First-principles data

Compound & Space group & Case & Functional & Result & expt. \\
\hline
Na2MnGe2Se6 & No. 140 & at the r2SCAN+rVV10 geometry & hybrid DFT (HSE06) & calculated direct band gap 2.39 eV & - \\
Cs & Im-3m & - & MS2 & a 6.225 Å & a = 6.05 Å (50 K) \\
Yb2Ti2O7 (ytterbium titanate) & No. 227 & - & DFT-PBE & calculated band-gap energy 0.00 eV & - \\
α-bismuth oxide & No. 14 & - & SCAN & P-wave velocity 3.42 km s⁻¹; transverse acoustic velocity 1.91 km s⁻¹; Debye temp. 246 K & Debye temperature 316 K (α) \\